Simulation summary

FeIr<sub>2</sub>Al<sub>3</sub> (P4/mmm, tetragonal) by hybrid DFT (HSE06) => DOS within ~0.2 eV of E<sub>F</sub> 0.169 states/eV per atom, maximum local spin moment 0.139 μ_B
Sr<sub>2</sub>CdI<sub>6</sub> (C2/m, monoclinic), in the unit cell of Sr<sub>2</sub>MgI<sub>6</sub> by r2SCAN+rVV10 => calculated energy band gap 2.78 eV
Cs<sub>3</sub>KPt<sub>2</sub>H<sub>4</sub> (P-4m2, tetragonal) by DFT (r2SCAN) => heat of formation -0.39 eV per atom
Lu<sub>3</sub>HfPd<sub>4</sub> (Cm, monoclinic), +1.6% [001] uniaxial strain by hybrid DFT (HSE06) => mean atomic volume 20.5 Å3/atom
BaNiZnH6 (P-6m2) by hybrid DFT (HSE06) => DOS within ~0.2 eV of E<sub>F</sub> 0.082 states/eV per atom
InGaB<sub>2</sub>As<sub>4</sub> (Amm2, orthorhombic) by DFT (r2SCAN) => lowest q = 0 optical phonon frequency ν<sub>opt</sub> (minus sign if imaginary) 53.04 cm^-1
rock-salt SrO (Fm-3m) by AM05 => average ε<sub>∞</sub> 3.842, mean long-wavelength refractive index 1.960, refractive index difference n<sub>e</sub> − n<sub>o</sub> 0.000; vs measured: electronic permittivity 3.31 (square of refractive index, labelled sodium D line), refractive index 1.87 (rock-salt, at 589 nm)
Ta<sub>3</sub>Ni (Pm-3n, cubic), in the unit cell of Ta<sub>3</sub>Pd by TM => net magnetization 0.00 Bohr magnetons per atom
CdSe (Fm-3m) by vdW-DF3-opt1 => mean atomic volume 22.7 Å3/atom; vs measured: CdSe (P63mc): volume 28.05 Å³/atom (diffraction)
ordered TiS0.5Se0.5Te (#156), -1.2% biaxial strain in the (0001) plane by DFT (LDA) => DOS within ~0.2 eV of E<sub>F</sub> 0.476 states/eV per atom, strain-induced change in total energy 2.440 meV/atom, avg. in-plane stress (+ = tension) -1.473 GPa
Ta<sub>4</sub>CN<sub>3</sub> (Pm, monoclinic) by rVV10 => DOS within ~0.2 eV of E<sub>F</sub> 0.477 states/eV per atom
Sc<sub>4</sub>AsP<sub>2</sub>Te (Cmmm, orthorhombic) by MACE-MPA-0 (machine-learned potential) => lowest q = 0 optical phonon frequency ν<sub>opt</sub> (minus sign if imaginary) 92.18 cm^-1
MoN<sub>2</sub>F<sub>4</sub> (P-1, triclinic), at 2 GPa by r2SCAN+rVV10 (remark: without LO-TO splitting) => ω<sub>max</sub>(Γ) 2416 cm^-1
CuAg (P-6m2, hexagonal), in the unit cell of PtAg by DFT (r2SCAN) => DOS within ~0.2 eV of E<sub>F</sub> 0.298 states/eV per atom, mean carrier speed at the Fermi energy 12.25 10⁵ m/s
Cu<sub>2</sub>HgSiSeTe<sub>3</sub> (Cm, monoclinic), -3.6% uniaxial deformation along [100], cell otherwise fixed by DFT (r2SCAN) => lowest q = 0 optical phonon frequency ν<sub>opt</sub> (minus sign if imaginary) 33.31 cm^-1
Y<sub>2</sub>IrGa<sub>3</sub> (Cm, monoclinic) by PET-OMAD-S (machine-learned potential) (remark: without LO-TO splitting) => ω<sub>max</sub>(Γ) 219 cm^-1